Simulation summary

## Bi3Sb9Se10Cl2Te6 (P1), close pair
HSE06+D3(BJ) results
theoretical largest gap near E<sub>F</sub>: 0.696 eV
theoretical energy gap between occupied and unoccupied states: 0.000 eV

## Al<sub>5</sub>Ga<sub>2</sub>P<sub>4</sub>As<sub>3</sub> (R3m)
GAM results
theoretical largest gap near E<sub>F</sub>: 1.626 eV
theoretical energy gap between occupied and unoccupied states: 1.626 eV

## ZnCd<sub>4</sub>Mg<sub>2</sub>Se<sub>7</sub> (R3m), neutral Se vacancy defect (site 4 of 7), 42-atom cell
r²SCANh results
theoretical largest gap near E<sub>F</sub>: 1.890 eV
theoretical energy gap between occupied and unoccupied states: 1.890 eV

## α-SrSiO3 (C2/c), Lu substituting for Sr (site 2 of 2), 1 in 6
optB88-vdW results
theoretical largest gap near E<sub>F</sub>: 4.540 eV
theoretical energy gap between occupied and unoccupied states: 0.000 eV

## In<sub>4</sub>Sc<sub>3</sub>YN<sub>8</sub> (R3m), O incorporated on the N sublattice (site 2 of 8), 12.5% O
DFT (r2SCAN) results
theoretical largest gap near E<sub>F</sub>: 0.210 eV
theoretical energy gap between occupied and unoccupied states: 0.000 eV

## Pt<sub>2</sub>HfS<sub>6</sub> (R-3), Y incorporated on the Hf sublattice, 1 in 4
HSE06+D3(BJ) results
theoretical largest gap near E<sub>F</sub>: 2.048 eV
theoretical energy gap between occupied and unoccupied states: 0.000 eV

## ordered CdS<sub>0.5</sub>Se<sub>0.5</sub> (I2<sub>1</sub>2<sub>1</sub>2<sub>1</sub>)
hybrid DFT (HSE06) results
theoretical largest gap near E<sub>F</sub>: 1.731 eV
theoretical energy gap between occupied and unoccupied states: 1.731 eV

## M-yttrium orthotantalate, Bi incorporated on the Ta sublattice, 1 in 4
DFT-LDA results
theoretical largest gap near E<sub>F</sub>: 2.302 eV
theoretical energy gap between occupied and unoccupied states: 2.302 eV
lab value: undoped YTaO4 (C2/c): optical gap 5.0 eV (single crystal, absorption edge from Tauc plots of polarized transmittance)

## HgZn3SSe3 (P1)
TPSSh results
theoretical largest gap near E<sub>F</sub>: 1.327 eV
theoretical energy gap between occupied and unoccupied states: 1.327 eV

## Sn2SSe3 (Pmn21)
HSE06+D3(BJ) results
theoretical largest gap near E<sub>F</sub>: 1.287 eV
theoretical energy gap between occupied and unoccupied states: 1.287 eV

## VNiO<sub>4</sub> (Imma), Ti incorporated on the vanadium sublattice, 1 in 6
hybrid DFT (HSE06) results
remark: doubtful
theoretical largest gap near E<sub>F</sub>: 1.027 eV
theoretical energy gap between occupied and unoccupied states: 0.000 eV
net μ<sub>spin</sub> per cell: 3 μB
largest local magnetic moment (spin contribution): 0.915 μB

## Pd<sub>10</sub>Na<sub>20</sub>S<sub>19</sub>O (Cm)
hybrid DFT (HSE06) results
theoretical largest gap near E<sub>F</sub>: 2.093 eV
theoretical energy gap between occupied and unoccupied states: 2.093 eV

## FrSnBr3 (Pm-3m)
hybrid DFT (HSE06) results
theoretical largest gap near E<sub>F</sub>: 0.963 eV
theoretical energy gap between occupied and unoccupied states: 0.963 eV

## OsRuTe<sub>4</sub> (P2/m)
BEEF-vdW results
theoretical largest gap near E<sub>F</sub>: 0.331 eV
theoretical energy gap between occupied and unoccupied states: 0.331 eV

## Ga2B5P6Sb (R3m), neutral B vacancy (site 5 of 5), 42-atom cell
hybrid DFT (HSE06) results
remark: doubtful: a label or description may not fit the structure that was computed
theoretical largest gap near E<sub>F</sub>: 0.794 eV
theoretical energy gap between occupied and unoccupied states: 0.000 eV

## calcium zirconium hexafluoride (CaZrF<sub>6</sub>) (Cmme)
HISS results
theoretical largest gap near E<sub>F</sub>: 9.773 eV
theoretical energy gap between occupied and unoccupied states: 9.773 eV

## Ga2AlPAs2 (C2)
vdW-DF2 results
theoretical largest gap near E<sub>F</sub>: 1.097 eV
theoretical energy gap between occupied and unoccupied states: 1.097 eV

## ordered BaCd<sub>0.5</sub>Zn<sub>0.5</sub>OS (P3m1), neutral O vacancy defect (next to 1 Cd), 32-atom cell
DD-RSH-CAM+SOC results
theoretical largest gap near E<sub>F</sub>: 2.291 eV
theoretical energy gap between occupied and unoccupied states: 2.291 eV

## MgCd2Zn3Se6 (P3m1)
DD-RSH-CAM results
theoretical largest gap near E<sub>F</sub>: 2.367 eV
theoretical energy gap between occupied and unoccupied states: 2.367 eV

## AuKSe (Cmcm), Mg incorporated on the Au sublattice, 1 in 8
hybrid DFT (HSE06) results
remark: doubtful: a missing or small moment may come from starting with too little spin, or none
theoretical largest gap near E<sub>F</sub>: 1.225 eV
theoretical energy gap between occupied and unoccupied states: 0.000 eV

## Zn<sub>3</sub>Hg<sub>2</sub>MgTe<sub>6</sub> (P3m1), In incorporated on the Hg sublattice (site 2 of 2), 1 in 8
hybrid DFT (HSE06) results
theoretical largest gap near E<sub>F</sub>: 0.933 eV
theoretical energy gap between occupied and unoccupied states: 0.000 eV

## ordered CaSe<sub>0.8</sub>Te<sub>0.2</sub> (I4/m), neutral H at an interstitial site, 30-atom cell
DFT (PBEsol) results
theoretical largest gap near E<sub>F</sub>: 1.106 eV
theoretical energy gap between occupied and unoccupied states: 0.421 eV

## 2H-SiC (P63mc), Au substituting for Si, 4.17% Au
DD-PBE0 results
theoretical largest gap near E<sub>F</sub>: 1.494 eV
theoretical energy gap between occupied and unoccupied states: 1.175 eV
net μ<sub>spin</sub> per cell: 3 μB
largest local magnetic moment (spin contribution): 0.594 μB
lab value: undoped SiC (2H, P63mc): band gap 3.2 eV

## Pb3Zn2S2Te3 (Cm), neutral Te vacancy (site 2 of 3), 30-atom cell
DFT (r2SCAN) results
theoretical largest gap near E<sub>F</sub>: 0.555 eV
theoretical energy gap between occupied and unoccupied states: 0.555 eV